Computed values

According to RPA@r²SCAN, Z phase (NbCrN) has an energy of formation of -0.83 eV per atom. According to MS0, TiAuIn [F4̄3m] has a calculated smallest direct gap of 1.044 eV. At the r2SCAN meta-GGA level, V₄Ta [R3̄m] shows a density of 8.960 g/cm³, a mean distance to the nearest neighbour of 2.576 Å, a lattice constant a of 4.311 Å, a lattice constant c of 13.29 Å and a mean distance from the Ta site to its 8 nearest neighbours of 2.677 Å. At the MACE-MPA-0 (machine-learned potential) level, B2 MnPd ((001) plane strained biaxially by -1.2%) (remark: not the ground state; without LO-TO splitting) shows a top optical phonon of 189 cm⁻¹. According to r2SCAN meta-GGA, FePtNi4 [P2/m] has a net moment of 1.10 μB per atom. At the DFT (PBEsol) level, VTaNb [P3m1] (at the lattice parameters of TiTaNb) shows a resistivity from phonons at 300 K (in the basal plane) of 44.44 μΩ cm, a resistivity from phonons at 300 K (along c) of 38.70 μΩ cm, an electron-phonon coupling constant λ of 1.312 and an electrons' mean free path at 300 K of 1.558 nm. At the LAK level, MgHf₃N₄ [Pm3̄m] (+2.4% [001]/[110] shear strain) shows a density of states within about 0.2 eV of the Fermi level of 0.142 states/eV per atom, an energy relative to the unstrained cell of 3.599 meV/atom and a shear stress of 4.246 GPa. At the SevenNet-l3i5+D3(BJ) (machine-learned potential) level, P₃Cl [Cmc2₁] (remark: doubtful: it relaxed to a cell whose proportions differ from the given one's by over 8%) shows a lowest optical phonon at the zone centre (negative if imaginary) of -255.6 cm⁻¹. At the r²SCAN+D3(BJ) level, ZrW2O8 [P-3m1] (remark: doubtful) shows a hole mass (harmonic mean over directions) of 3.386 m_e. At the rVV10 level, Pt2Te2ClF3 [P1] (remark: doubtful) shows a hole mass (harmonic mean over directions) of 1.736 m_e. At the DFT (PBEsol) level, CsNbCl₆ [R3̄] shows a static permittivity of 8.8. At the r²SCAN+D3(BJ) level, Cu [Fm-3m] (+1% biaxial strain in the (110) plane) shows a volume of 11.3 Å³ per atom. In the lab, unstrained Cu (Fm-3m) shows a volume of 11.81 Å³/atom (diffraction). According to DFT (PBEsol), KBiW₂O₈ [I4̄] has an energy of formation of -2.03 eV per atom. At the MS-B86bl level, TiIr2Ga [Fm-3m] (on the lattice of MnIr2Ga) shows a calculated band gap of 0.00 eV. At the r²SCAN+SOC level, InAl₄P₅ [R3m] shows a mean electron mass of 0.34 electron masses. At the HSE06 hybrid DFT level, GaAl3N3As [Cm] (at 4 GPa) shows a volume of 12.9 Å³ per atom.